DFT results

Q: What does PBEsol give for KNaCd2As2 [P4mm, no. 99]?
A: The highest Γ-point phonon frequency of the simulation cell is 177.6 cm⁻¹.

Task: estimate the PBEsol result for Ca2Ga2Al2Se7S [Pm, no. 6].
Answer: highest Γ-point phonon frequency of the simulation cell 407.7 cm⁻¹ and mixing enthalpy with respect to Cmcm CaGaAlS4 and Cmcm CaGaAlSe4 -0.830 meV/atom

Q: What does r²SCAN give for CaMgC4 [Cmmm, no. 65]?
A: The highest Γ-point phonon frequency of the simulation cell is 1989 cm⁻¹.

Q: What does r²SCAN give for AgZnAlSe3 [P1, no. 1]?
A: The highest Γ-point phonon frequency of the simulation cell is 386.0 cm⁻¹.

Q: What does PET-OMat-S (machine-learned potential) give for CrRh4CuGa2 [P4/mmm, no. 123] (pressurized to 5 GPa)?
A: The highest Γ-point phonon frequency of the simulation cell is 261.9 cm⁻¹.

Task: estimate the r²SCAN result for AlGa3P2AsSb [Pmm2, no. 25].
Answer: highest Γ-point phonon frequency of the simulation cell 403.4 cm⁻¹ and mixing enthalpy with respect to Pmm2 Ga4P2AsSb and Pmm2 Al4P2AsSb -7.124 meV/atom

Task: estimate the PBEsol result for B2 YCu.
Answer: highest Γ-point phonon frequency of the simulation cell 159.9 cm⁻¹, νH 0.296, longitudinal sound velocity vl (polycrystalline) 4.500 km/s, polycrystalline transverse sound velocity 2.421 km/s and θD from the mean sound velocity 296.2 K
Measurements on YCu (Pm-3m) find a Poisson's ratio of 0.3 (from measured elastic constants). Measurements on YCu (Pnma) find a Debye temperature of 260 K (calorimetric, calorimetry 2-80 K).

Q: What does MACE-MPA-0 (machine-learned potential) give for GdSiO [C2/m, no. 12] (-1% axial strain in the [11-20] direction)?
A: The highest Γ-point phonon frequency of the simulation cell is 477.7 cm⁻¹, the strain energy is 0.890 meV/atom and the longitudinal stress in uniaxial tension (+) or compression (−) is -1.608 GPa.

Q: What does HSE06 give for Rb3Cr3Se5S [Cm, no. 8]?
A: The highest Γ-point phonon frequency of the simulation cell is 295.8 cm⁻¹, the largest local spin magnetic moment μ_spin is 3.156 Bohr magnetons and the mixing enthalpy with respect to R3m RbCrSe2 and R3m RbCrS2 is 3.423 meV/atom.

Q: What does HSE06 give for Mg3NiO4 [Pm-3m, no. 221] (+3% axial strain in the [110] direction)?
A: The highest Γ-point phonon frequency of the simulation cell is 579.9 cm⁻¹, the largest local spin magnetic moment μ_spin is 1.688 Bohr magnetons, the strain energy is 7.693 meV/atom and the longitudinal stress in uniaxial tension (+) or compression (−) is 8.743 GPa.

Task: estimate the SevenNet-l3i5 (machine-learned potential) result for Cs2MgPbSe2S2 [C2, no. 5].
Answer: highest Γ-point phonon frequency of the simulation cell 297.4 cm⁻¹ and mixing enthalpy with respect to I-42m Cs2MgPbSe4 and I-42m Cs2MgPbS4 3.020 meV/atom

Q: What does rev-vdW-DF2 give for Pb2SeS [P4mm, no. 99]?
A: The highest Γ-point phonon frequency of the simulation cell is 197.4 cm⁻¹.

Q: What does MACE-MPA-0 (machine-learned potential) give for In5N2PSbAs [Cm, no. 8]?
A: The highest Γ-point phonon frequency of the simulation cell is 453.6 cm⁻¹ and the mixing enthalpy with respect to Imm2 In5N2PAs2 and Imm2 In5N2PSb2 is 1.300 meV/atom.

Q: What does r²SCAN give for HfSn3O8 [I-42m]?
A: The highest Γ-point phonon frequency of the simulation cell is 743.5 cm⁻¹.

Task: estimate the r²SCAN result for chalcopyrite silver indium sulfide [I-42d, no. 122].
Answer: highest Γ-point phonon frequency of the simulation cell 323.9 cm⁻¹

Q: What does r²SCAN give for Cu2ZnSnS2Te2 [Fmm2, no. 42]?
A: The highest Γ-point phonon frequency of the simulation cell is 287.6 cm⁻¹.